CsNaS in P4/nmm, no. 129 / DFT-LDA / average electron effective mass 0.60 mₑ
cubic AsB, P = 5 GPa / GLLB-SC / average electron effective mass 0.29 mₑ
GeMgN2 in P3m1, no. 156 / r2SCAN meta-GGA / average electron effective mass 0.16 mₑ
ceria (CeO2) in Fm-3m, +2.25% biaxial strain in the (001) plane / mBJ (remark: doubtful) / average electron effective mass 4.53 mₑ
AlBN2 in P3m1, no. 156, uniaxially strained by -2.25% along [1-100], zero transverse strain / GGA-PBE / average electron effective mass 0.50 mₑ
cubic K3Sb / PBEsol+D3(BJ) / average electron effective mass 0.11 mₑ
zinc-blende CdTe in F-43m, -1.5% biaxial strain in the (110) plane / r²SCAN+D4 / average electron effective mass 0.09 mₑ [observed: unstrained CdTe (F-43m): electron mass = 0.11 m_e (298 K)]
antifluorite Li2Te, [111] axis strained uniaxially by +1.2% / GGA-PBEsol / average electron effective mass 0.35 mₑ
B3 OZn / GGA-PBE / average electron effective mass 0.12 mₑ [observed: OZn (phase not stated): electron mass = 0.24 m_e (single crystal, bare mass, magnetic field perpendicular to c, cyclotron resonance)]
CsAu3Te2 in P-3m1, on the lattice of CsAu3Se2 / r2SCAN meta-GGA / average electron effective mass 0.26 mₑ
ordered Mg0.25Zn0.75Se in I-42m, no. 121 / r2SCAN meta-GGA / average electron effective mass 0.15 mₑ
ordered Mg0.5Zn0.5Se in P3m1, no. 156, -1% equibiaxial strain in (0001) / MS2 / average electron effective mass 0.16 mₑ
rock-salt MgS in Fm-3m / PBEsol+D3(BJ) / average electron effective mass 0.32 mₑ
ordered Mg0.5Zn0.5O in R3m, no. 160 / GGA-PBEsol / average electron effective mass 0.24 mₑ
rock-salt HRb / PBE+D4 / average electron effective mass 0.48 mₑ
3C-CSi in F-43m, no. 216, uniaxially strained by +2.4% along [110], zero transverse strain / GGA-PBEsol (remark: doubtful: differences from other cells or methods may come from unequal k-meshes, smearings or other settings) / average electron effective mass 0.30 mₑ [observed: unstrained CSi (zincblende, F-43m): electron mass = 0.31 m_e]
rock-salt ClLi, P = 4 GPa / GGA-PBE (remark: doubtful) / average electron effective mass 0.43 mₑ
antifluorite Li2Se in Fm-3m / GGA-PBEsol / average electron effective mass 0.37 mₑ
GaN3ScY in P3m1, no. 156, -1.5% equibiaxial strain in (0001) / GGA-PBEsol / average electron effective mass 0.34 mₑ
ordered In0.25Ga0.75As in I-42m, no. 121 / r2SCAN meta-GGA / average electron effective mass 0.04 mₑ
alpha-Li2O / GGA-PBEsol / average electron effective mass 0.51 mₑ
2H-LiNbS2 in P6_3/mmc, no. 194, P = 12 GPa / GGA-PBEsol / average electron effective mass 0.46 mₑ
F3H5Mg4 in Imm2, no. 44 / GGA-PBEsol / average electron effective mass 0.51 mₑ
B2NP in Cm, no. 8 / r²SCAN+rVV10 (remark: doubtful) / average electron effective mass 0.42 mₑ
ordered CuBr0.25Cl0.75 in P-43m, no. 215 / GGA-PBEsol / average electron effective mass 0.18 mₑ
cubic Li3Sb, [001]–[110] shear strain: +3.6% / PBEsol+D3(BJ) (remark: doubtful: differences from other cells or methods may come from unequal k-meshes, smearings or other settings) / average electron effective mass 0.37 mₑ
rutile SnO2 in P42/mnm / PW91 / average electron effective mass 0.16 mₑ [observed: electron mass = 0.3 m_e (density-of-states)]
alpha-GeTe in R3m, +2% biaxial strain in the (0001) plane / GLLB-SC / average electron effective mass 0.29 mₑ
wurtzite SZn in P6_3mc, no. 186, -3% equibiaxial strain in (0001), other strain components zero / GGA-PBEsol / average electron effective mass 0.18 mₑ [observed: unstrained SZn (P63mc): electron mass = 0.28 m_e (experimental value quoted from Madelung's 1992 compilation)]
MgO3Sn in R-3, no. 148, in the MgTiO3 lattice / GGA-PBEsol / average electron effective mass 0.33 mₑ
C2SiTi in P3m1, no. 156 / revPBE (remark: doubtful) / average electron effective mass 0.30 mₑ
BN in P-6m2, no. 187, -4.5% equibiaxial strain in (0001) / non-SCC DFTB+LJ (tight binding) (remark: doubtful) / average electron effective mass 0.66 mₑ